Calculated properties

1. tetragonal KN3 in I4/mcm, #140: DFT-r2SCAN low-frequency dielectric constant 5.2 [experiment: static permittivity 6.9]
2. SrCaAuAl in Amm2, on the lattice of SrCaAuZn: DFT-PBEsol ρ(300 K) 34.7 micro-ohm cm
3. BeZnS2 in P-4m2, #115, at 3 GPa: DFT-PBEsol ΔV/V0 -3.140 %
4. CdZn2O3 in P6_3mc, #186: DFT-HSE06 calculated minimum direct energy gap 1.651 eV
5. Mg2Zn5Se2Te5 in R3m, #160: DFT-r2SCAN ΔHf -0.78 eV/atom
6. ScNiMg in P-62m: HSE12s calculated E_gap 0.00 eV
7. Sn2ZnO3 in P21/m: DFT-PBEsol mean clamped-ion dielectric constant 6.924, orientationally averaged refractive index in the long-wavelength limit 2.631
8. Ir2CuZn in P4mm, #99, -1.5% uniaxial strain along [100]: optB88-vdW volume per atom 13.9 Å³/atom
9. Co2Pt8ZnCd in I4/mmm, at 10 GPa: rev-vdW-DF2 DOS near EF (about ±0.4 eV) 0.839 states/eV per atom, spin polarization ratio near the Fermi energy -24.52 %, maximum spin magnetic moment on a single atom 1.899 μ_B
10. RbLiZnF6 in P312, #149, -0.75% uniaxial strain along [0001]: DFT (LDA) (remark: doubtful: the average over energy may be far from the value at the Fermi level itself, and can even change the other way) DOS near EF (about ±0.2 eV) 1.234 states/eV per atom
11. ScInAl2N4 in P2/m: DFT-r2SCAN frequency of the lowest Γ-point optical mode (negative values denote imaginary frequencies) 156.1 1/cm, average κL at room temperature 14.61 W m⁻¹ K⁻¹, average κL at room temperature (isotopically pure) 14.62 W m⁻¹ K⁻¹
12. L12 Ni3Fe in Pm-3m: mBEEF calculated E_gap 0.00 eV
13. Cu3TaSe3Te in R3m, #160: PET-OMAD-S+D3(BJ) (machine-learned potential) modulus of rigidity (Hill average) 25.35 GPa, Hill-averaged Young's modulus 63.70 GPa, second-order elastic constant C11 68.76 GPa, second-order elastic constant C12 22.35 GPa, second-order elastic constant C13 32.79 GPa, second-order elastic constant C33 84.19 GPa
14. CuPt-ordered InGaP2 in R3m: DFT-r2SCAN mass density 4.458 g cm⁻³, nearest-neighbor distance averaged over all atoms 2.409 Å, length of lattice vector a 4.013 Å, lattice parameter c 19.75 Å, shortest interatomic distance involving Ga 2.352 Å
15. Ti3Co2Cu in P4/mmm: EAM (force field) (remark: without LO-TO splitting) highest-frequency Γ mode without LO–TO splitting 269 1/cm
16. Pd2AlGa in P4/mmm: LDA (VWN) DOS near EF (about ±0.2 eV) 0.351 states/eV per atom, average band velocity magnitude at EF 8.742 10⁵ m/s
17. FrAlS2 in C2/c, #15, on the lattice of FrGaS2: DFT-HSE06 calculated minimum direct energy gap 4.119 eV
18. L21 HfCo2Ga: revTPSS total magnetic moment per atom 0.25 Bohr magnetons per atom [experiment: saturation moment per atom 0.15 μB]
19. Ir4Cd4AlB in C2/m, #12: BEEF-vdW DOS near EF (about ±0.2 eV) 0.404 states/eV per atom
20. Cs2MoO2S2 in C2/c, -2.4% biaxial strain in the (001) plane: DFT-HSE06 calculated minimum direct energy gap 3.301 eV
21. Ag2ZnSiO4 in Pc, #7, +1% uniaxial strain along [001]: DFT-HSE06 (remark: without LO-TO splitting) highest-frequency Γ mode without LO–TO splitting 929 1/cm
22. YHSeS in Pm, #6: vdW-DF3-opt1 ΔHf -1.34 eV/atom
23. Be2Zn2TeSe3 in Pm, #6, +2% biaxial strain in the (100) plane, other dimensions held: optB88-vdW calculated E_gap 1.21 eV
24. La4Ag3Zn in P4/mmm, #123, at 4 GPa: optB88-vdW DOS near EF (about ±0.2 eV) 1.047 states/eV per atom